Compound	Space group	System	Theory	Remark	Result	experimental value
InSbO<sub>4</sub>	C2/m	-	PBEsol	without LO-TO splitting	highest zone-center phonon 854 cm⁻¹	-
CrSiTe<sub>3</sub>	R-3	+2.4% uniaxial strain along [1-100]	rVV10	-	largest spin moment on one atom 3.131 μB; energy relative to the unstrained cell 3.926 meV/atom; uniaxial stress, positive in tension 1.823 GPa	unstrained CrSiTe3 (rhombohedral van der Waals layered, R-3): ordered moment = 2.8 μB (single crystal, for Cr, 2 K, isothermal magnetization)
KNa2LaI6	R3	+0.5% biaxial strain in the (0001) plane	HSE06	-	computed band gap 4.6 eV	-
Rb<sub>4</sub>AuHCl<sub>2</sub>	P2/m	-	HSE06	without LO-TO splitting	highest zone-center phonon 412 cm⁻¹	-
YIn<sub>2</sub>SbTe<sub>6</sub>	Pm	on the lattice of BiIn2SbTe6	r²SCAN+rVV10	-	computed band gap 0.4 eV	-
Mg2Bi2O7	C2/m	-	HSEsol	-	volume 14 Å³ per atom	-
MnPd2PtO6	Cmmm	-	PBEsol	-	volume 11 Å³ per atom	-
In<sub>4</sub>C<sub>2</sub>SSe	I-4	-	PET-OMAD-S (machine-learned potential)	-	volume 21 Å³ per atom	-
K<sub>2</sub>Al<sub>2</sub>Po<sub>3</sub>Te	Fmm2	-	PBEsol	-	electron effective mass 0.29 electron masses	-
AgPbSeF	P4/nmm	-0.5% biaxial strain in the (001) plane	N12	-	energy relative to the unstrained cell 0.291 meV/atom; mean in-plane stress, positive in tension -0.378 GPa	-
GeS<sub>2</sub>	I-42d	+1.5% biaxial strain in the (001) plane	PET-OMat-S (machine-learned potential)	-	volume 26 Å³ per atom	unstrained GeS2 (I-42d): volume = 22.88 Å³/atom (diffraction)
Ti4SiCN2	Pmm2	-	PBEsol+DMFT	-	computed band gap 0.0 eV	-
Ni<sub>2</sub>GaSb	P-6m2	on the lattice of Ni2SnSb	r2SCAN	-	resistivity times mean free path, ρλ (in the basal plane) 7.318 10⁻¹⁶ Ω m²; resistivity times mean free path, ρλ (along c) 17.09 10⁻¹⁶ Ω m²	-
Ni2Al	Cmc21	-	r²SCAN+rVV10	-	density of states within about 0.2 eV of the Fermi level 0.715 states/eV per atom	-
InGa<sub>3</sub>Sb<sub>4</sub>	Amm2	-	r2SCAN	-	computed band gap 0.0 eV	Ga0.75In0.25Sb (alloy, F-43m): band gap = 0.5 eV (polycrystal, 300 K, electrical and optical)
ScAl<sub>4</sub>Sb<sub>3</sub>P<sub>2</sub>	P1	-	PBEsol	-	formation energy -0.3 eV per atom	-